formula & space group & case & method & remark & result & experimental value \\
\hline
Ir3Ru & P-6m2, #187 & Pt_Ir (next to 12 Ir), substituted fraction x = 1/27 & DFT-r2SCAN & - & lattice parameter along the a axis 2.725 Å; c-axis lattice parameter 8.760 Å; average bond length at the dopant site (12 nearest neighbors) 2.749 Å; change in average atomic volume 0.231 % & - \\
magnesium oxide & P63mc, #186 & - & DFT-HSE06 & - & lattice parameter along the a axis 3.246 Å; c-axis lattice parameter 10.40 Å; crystallographic density D_x 2.821 g/cm^3; average nearest-neighbor distance ⟨d_NN⟩ 1.972 Å; shortest interatomic distance 1.970 Å & MgO (Fm-3m): density = 3.58 g/cm³ (Irtran 5) \\
Ga4GdNi & P21/m, #11 & Hf_Gd, substituted fraction x = 1/4 & DFT-PBEsol & - & lattice parameter along the a axis 4.016 Å; unit cell dimension b 6.476 Å; c-axis lattice parameter 7.781 Å; average bond length at the dopant site (17 nearest neighbors) 3.142 Å; change in average atomic volume -1.994 % & - \\
BaCuPS4 & I-4 & Zn substituting for Cu, 1 in 4 & DFT-r2SCAN & - & lattice parameter along the a axis 6.774 Å; c-axis lattice parameter 8.026 Å; average bond length at the dopant site (4 nearest neighbors) 2.318 Å; change in average atomic volume 0.117 % & - \\
HfRhAl & Pnma & - & DFT-r2SCAN & - & lattice parameter along the a axis 6.321 Å; unit cell dimension b 4.288 Å; c-axis lattice parameter 7.456 Å; crystallographic density D_x 10.13 g/cm^3; average nearest-neighbor distance ⟨d_NN⟩ 2.545 Å; shortest interatomic distance 2.523 Å & - \\
Cu2STe & P4mm, #99 & - & r2SCAN+D3(BJ) & - & lattice parameter along the a axis 3.704 Å; c-axis lattice parameter 5.563 Å; crystallographic density D_x 6.239 g/cm^3; average nearest-neighbor distance ⟨d_NN⟩ 2.360 Å; average spacing between adjacent layers 5.563 Å & - \\
Br2CoO3Sb2 & - & sheet & DFT-r2SCAN & - & lattice parameter along the a axis 5.205 Å; unit cell dimension b 8.221 Å; geometric thickness (center to center of the outermost atoms) 5.962 Å & - \\
Mg5Zn4 & I4/mmm, #139 & - & DFT-r2SCAN & - & lattice parameter along the a axis 8.737 Å; c-axis lattice parameter 4.233 Å; crystallographic density D_x 3.937 g/cm^3; average nearest-neighbor distance ⟨d_NN⟩ 2.798 Å; shortest interatomic distance 2.685 Å & - \\
HfTe4 & C2/c, #15 & Br_Te, substituted fraction x = 1/24 & DFT-PBEsol & - & lattice parameter along the a axis 9.222 Å; unit cell dimension b 9.240 Å; c-axis lattice parameter 7.082 Å; average bond length at the dopant site (3 nearest neighbors) 2.912 Å; change in average atomic volume 0.586 % & - \\
Au2CoIn2 & P3m1, #156 & Ga_Au (11-fold site), substituted fraction x = 1/12 & DFT-r2SCAN & - & lattice parameter along the a axis 4.473 Å; c-axis lattice parameter 5.617 Å; average bond length at the dopant site (11 nearest neighbors) 2.846 Å; change in average atomic volume 1.077 % & - \\
Cs2Ge3Te5 & C2/m, #12 & Si_Ge (6-fold site), substituted fraction x = 1/9 & DFT-r2SCAN & - & lattice parameter along the a axis 17.75 Å; unit cell dimension b 4.368 Å; c-axis lattice parameter 11.29 Å; average bond length at the dopant site (6 nearest neighbors) 2.916 Å; change in average atomic volume -0.471 % & - \\
Co2Ir2TiZn2Zr & P-4m2, #115 & - & DFT-r2SCAN & - & lattice parameter along the a axis 4.272 Å; c-axis lattice parameter 6.095 Å & - \\
Pd3Al & P4/mbm & Zn substituting for Pd (site 1 of 3), 1 in 24 & DFT-PBEsol & - & lattice parameter along the a axis 5.433 Å; c-axis lattice parameter 7.727 Å; average bond length at the dopant site (12 nearest neighbors) 2.729 Å; change in average atomic volume -0.167 % & - \\
Ge4Pd2Pt & R-3m, #166 & - & DFT-r2SCAN & - & lattice parameter along the a axis 3.948 Å; c-axis lattice parameter 27.25 Å; crystallographic density D_x 9.462 g/cm^3; average nearest-neighbor distance ⟨d_NN⟩ 2.543 Å; shortest interatomic distance 2.509 Å & - \\
Ca3O4Sr & Pm-3m, #221 & Sc_Sr, substituted fraction x = 1/4 & DFT-r2SCAN & - & lattice parameter along the a axis 4.841 Å; average bond length at the dopant site (6 nearest neighbors) 2.216 Å; change in average atomic volume -3.646 % & - \\
Zr3Mo3N4 & R32 & - & DFT-r2SCAN & - & lattice parameter along the a axis 5.299 Å; c-axis lattice parameter 15.69 Å & - \\
AlB2PAs2 & Imm2 & - & DFT-r2SCAN & - & lattice parameter along the a axis 3.519 Å; unit cell dimension b 10.56 Å; c-axis lattice parameter 5.097 Å & - \\
antifluorite Li2S & Fm-3m & - & DFT-PBEsol & - & lattice parameter along the a axis 5.655 Å; crystallographic density D_x 1.688 g/cm^3; average nearest-neighbor distance ⟨d_NN⟩ 2.449 Å; shortest interatomic distance 2.449 Å & a = 5.719 Å (fluorite), density = 1.66 g/cm³ \\
Ag2AlBaSe4 & I222, #23 & - & DFT-r2SCAN & - & lattice parameter along the a axis 7.047 Å; unit cell dimension b 7.217 Å; c-axis lattice parameter 8.171 Å; crystallographic density D_x 5.562 g/cm^3; average nearest-neighbor distance ⟨d_NN⟩ 2.556 Å; shortest interatomic distance 2.390 Å & - \\
La2Si2O7 & P1 & - & DFT-HSE06 & - & lattice parameter along the a axis 6.755 Å; unit cell dimension b 6.948 Å; c-axis lattice parameter 6.990 Å & - \\
CdCu4Yb & F-43m, #216 & - & DFT-r2SCAN & - & lattice parameter along the a axis 7.131 Å & a = 7.131 Å (diffraction) \\
AgCu2MnSe4 & I-42m, #121 & Pb_Mn, substituted fraction x = 1/4 & DFT-r2SCAN & - & lattice parameter along the a axis 5.677 Å; c-axis lattice parameter 11.37 Å; average bond length at the dopant site (4 nearest neighbors) 2.692 Å; change in average atomic volume 2.699 % & - \\
Mo5Nb2Ti & I4/mmm, #139 & Cr_Mo (next to 2 Mo, 4 Nb and 2 Ti), x_Cr = 5% & DFT-r2SCAN & - & lattice parameter along the a axis 6.354 Å; c-axis lattice parameter 6.350 Å; average bond length at the dopant site (8 nearest neighbors) 2.725 Å; change in average atomic volume -0.737 % & - \\
LaAg4Al2 & I4/mmm & - & DFT-r2SCAN & - & lattice parameter along the a axis 7.028 Å; c-axis lattice parameter 5.464 Å; crystallographic density D_x 7.681 g/cm^3; average nearest-neighbor distance ⟨d_NN⟩ 2.788 Å; shortest interatomic distance 2.732 Å & - \\
O3PbRb2 & Pnma, #62 & - & DFT-r2SCAN & - & lattice parameter along the a axis 6.060 Å; unit cell dimension b 10.91 Å; c-axis lattice parameter 7.396 Å & a = 5.98, b = 10.8, c = 7.49 Å (diffraction, on the paper's own axes) \\
CdSe2Te2Zn3 & Amm2, #38 & Al_Zn (site 1 of 2), x_Al = 16.7% & DFT-r2SCAN & - & lattice parameter along the a axis 4.264 Å; unit cell dimension b 8.636 Å; c-axis lattice parameter 12.04 Å; average bond length at the dopant site (4 nearest neighbors) 2.592 Å; change in average atomic volume 2.268 % & - \\
Al7As3P2Sb2 & R3m, #160 & - & DFT-r2SCAN & - & lattice parameter along the a axis 4.072 Å; c-axis lattice parameter 70.01 Å & - \\
Ga3K & F222, #22 & Si_Ga (5-fold site), substituted fraction x = 1/18 & DFT-r2SCAN & - & lattice parameter along the a axis 8.708 Å; unit cell dimension b 8.859 Å; c-axis lattice parameter 14.69 Å; average bond length at the dopant site (5 nearest neighbors) 2.555 Å; change in average atomic volume -0.952 % & - \\
CZTS & I-42m, #121 & Ag_Zn, substituted fraction x = 1/4 & DFT-r2SCAN & - & lattice parameter along the a axis 5.423 Å; c-axis lattice parameter 10.89 Å; average bond length at the dopant site (4 nearest neighbors) 2.487 Å; change in average atomic volume 1.083 % & - \\
Co2Fe9Mn & P4/mmm, #123 & Cr_Fe (site 4 of 4), substituted fraction x = 1/18 & DFT-PBEsol & doubtful & lattice parameter along the a axis 3.943 Å; c-axis lattice parameter 8.422 Å; average bond length at the dopant site (8 nearest neighbors) 2.420 Å; change in average atomic volume 0.410 % & - \\
CaPbF6 & Fm-3m & V substituting for Pb, 1 in 4 & DFT-r2SCAN & - & lattice parameter along the a axis 8.534 Å; average bond length at the dopant site (6 nearest neighbors) 1.866 Å; change in average atomic volume -3.016 % & - \\
B2Ir3Sc & P6/mmm, #191 & Mg_Sc, x_Mg = 11.1% & DFT-r2SCAN & doubtful: the cells may differ in a second way, such as a distortion that only some of them made, so their differences needn't come from the stated change & lattice parameter along the a axis 5.519 Å; c-axis lattice parameter 2.911 Å; average bond length at the dopant site (20 nearest neighbors) 3.117 Å; change in average atomic volume -0.571 % & - \\